Q: What does CHGNet 0.3.0 (machine-learned potential) give for Sr2SnMnO6 in No. 164 (remark: not the ground state)?
A: The lowest optical phonon at the zone centre (negative if imaginary) is -148.5 cm⁻¹.

Task: estimate the optB88-vdW result for MgGeO2 in No. 99.
Answer: mean electron effective mass 0.61 m_e

Task: estimate the DFT-LDA result for ordered Hf0.5Zr0.5O2 in No. 115 (biaxially strained by -1.6% in the (001) plane) (remark: doubtful).
Answer: hole mass (harmonic mean over directions) 1.200 m_e

Q: What does PET-OMAD-S (machine-learned potential) give for a free-standing 2D crystal of HfSeTe?
A: The mean in-plane Young's modulus of the sheet is 49.86 N/m.

Q: What does DFT (PBE) give for In2GaAs3 in No. 20?
A: The density is 5.264 g/cm³, the mean distance to the nearest neighbour is 2.563 Å, the lattice constant a is 6.057 Å, the lattice constant b is 18.09 Å, the lattice constant c is 6.037 Å and the mean distance from the As site to its 4 nearest neighbours is 2.618 Å.

Q: What does DFT-LDA give for CuO in No. 131 (using the AgO cell parameters) (remark: without LO-TO splitting)?
A: The highest zone-center phonon frequency is 347 cm-1.
As measured, unstrained CuO (monoclinic (tenorite), C2/c) has a highest zone-centre phonon of 625 cm⁻¹ (powder, 300 K, Raman spectroscopy).

Q: What does EAM (force field) give for Pt4CuAl10 in No. 139 (uniaxial [110] strain of -1.2%)?
A: The volume is 16.9 Å³/atom.

Q: What does DFT (PBE) give for MgZn2O3 in No. 156 (biaxially strained by -3% in the (10-10) plane)?
A: The mean electron effective mass is 0.23 m_e.

Task: estimate the SevenNet-0 (machine-learned potential) result for Pt3Al7 in No. 229.
Answer: bulk modulus 120 GPa

Q: What does Stillinger-Weber (force field) give for ordered ZnTe0.25Se0.75 in No. 215?
A: The shear modulus (Hill average) is 32.85 GPa, the Young's modulus (Hill average) is 85.56 GPa, the elastic constant C11 is 106.4 GPa, the elastic constant C12 is 55.09 GPa and the elastic constant C44 is 38.77 GPa.

Q: What does DFT (PBE) give for Y3Sc4InN8 in No. 6 (P = 6 GPa)?
A: The computed smallest direct gap is 0.456 eV.

Task: estimate the HSE06@PBE result for rock-salt ZnO in No. 225 (ε_biax = +4.5% in the (001) plane, all other strains zero).
Answer: computed smallest direct gap 2.613 eV
As measured, unstrained ZnO (adamantine, P63mc) has a band gap of 3.3 eV (300 K).

Task: estimate the PBE+U result for LiFe2IO6 in No. 162.
Answer: largest spin moment on one atom 4.240 μB

Task: estimate the MACE-MPA-0 (machine-learned potential) result for ZrLi in No. 221.
Answer: shear modulus (Hill average) 28.23 GPa, Young's modulus (Hill average) 71.10 GPa, elastic constant C11 68.15 GPa, elastic constant C12 39.82 GPa, elastic constant C44 44.66 GPa and Poisson's ratio (Hill average) 0.260

Task: estimate the r2SCAN meta-GGA result for Zr5C2N3 in No. 12 (shear strain of +5.4% between the [010] and [100] directions).
Answer: density of states within about 0.2 eV of the Fermi level 0.235 states/eV per atom, energy relative to the unstrained cell 22.39 meV/atom and shear stress 10.64 GPa

Task: estimate the optB88-vdW result for ordered W0.5Mo0.5Se0.75Te1.25 in No. 156 (uniaxial [0001] strain of +2%).
Answer: hole mass (harmonic mean over directions) 0.748 m_e

Q: What does PET-OMat-S+D3(BJ) (machine-learned potential) give for HfPtSe4 in No. 10 (biaxially strained by -3% in the (100) plane)?
A: The energy relative to the unstrained cell is 13.67 meV/atom and the mean in-plane stress, positive in tension is -3.173 GPa.

Task: estimate the r2SCAN meta-GGA result for Ba2BiPbN6 in C2/m (on the lattice of Ba2BiPbO6) (remark: doubtful).
Answer: density of states within about 0.2 eV of the Fermi level 1.082 states/eV per atom

Q: What does DFT (PBEsol) give for As3SbSe3Te3 in Cm?
A: The volume is 25.8 Å³/atom.

Q: What does MACE-MPA-0 (machine-learned potential) give for marcasite-type FeSe2 (uniaxial [001] strain of +1.5%)?
A: The energy relative to the unstrained cell is 1.442 meV/atom and the uniaxial stress, positive in tension is 1.944 GPa.

Q: What does revPBE+D3(BJ) give for a sheet of GaS (remark: without LO-TO splitting)?
A: The highest zone-center phonon frequency is 371 cm-1.

Q: What does MACE-MPA-0 (machine-learned potential) give for ordered LiTa0.5Nb0.5O3 in No. 12?
A: The volume is 12.6 Å³/atom.

Task: estimate the DFT-LDA result for Au2Cl3 in No. 167.
Answer: density 7.764 g/cm³, mean distance to the nearest neighbour 2.568 Å, lattice constant a 6.614 Å, lattice constant c 16.94 Å and mean distance from the Au site to its 6 nearest neighbours 2.619 Å

Q: What does MACE-MPA-0 (machine-learned potential) give for MnSnNP in P3m1 (+1% uniaxial strain along [1-100], other dimensions held)?
A: The energy relative to the unstrained cell is 0.371 meV/atom and the uniaxial stress, positive in tension is 0.704 GPa.